crystal, space group, case, functional, calculated energy band gap [eV], experiment
In4YSc3N8, No. 156, -, HSE06, 1.93, -
Ba2ZrTiO6, P4/mmm, +2% biaxial strain in the (001) plane, revPBE, 2.14, "unstrained Ba2ZrTiO6 (alloy, Pm-3m): band gap = 3.3 eV (diffuse reflectance)"
TiSiC2, P3m1, -, GW (G0W0@PBE), 1.38, -
δ′-NbN, P63/mmc, -, revTPSS, 0.00, "NbN (phase not stated): band gap = 0 eV (a metal, no gap)"
Mn2GaSi, No. 31, treated as non-magnetic, PBE, 0.00, -
Ca3SnCl8, No. 156, -, HSE06@PBE, 3.44, -
BaSrNb2O6, P4/mmm, +2% biaxial strain in the (100) plane, PBE, 0.00, -
rhombohedral bismuth, No. 166, "-1.5% biaxial strain in (0001), no Poisson relaxation", PBEsol, 0.00, "unstrained Bi (R-3m): smallest direct gap = 0.01 eV (semimetal, gap at L point, approximate)"
PdPtCo2O4, C2/m, +2% biaxial strain in the (010) plane, vdW-DF-cx, 0.00, -
CuSn2ZnO4, No. 99, at 1.5 GPa, PBE+D3(BJ), 0.00, -
Mo3WSi8, Immm, "+1.5% biaxial strain in the (010) plane, other dimensions held", PBE, 0.00, -
GeSi5C6, No. 156, uniaxially strained by +3% along [11-20], GFN1-xTB (tight binding), 2.11, -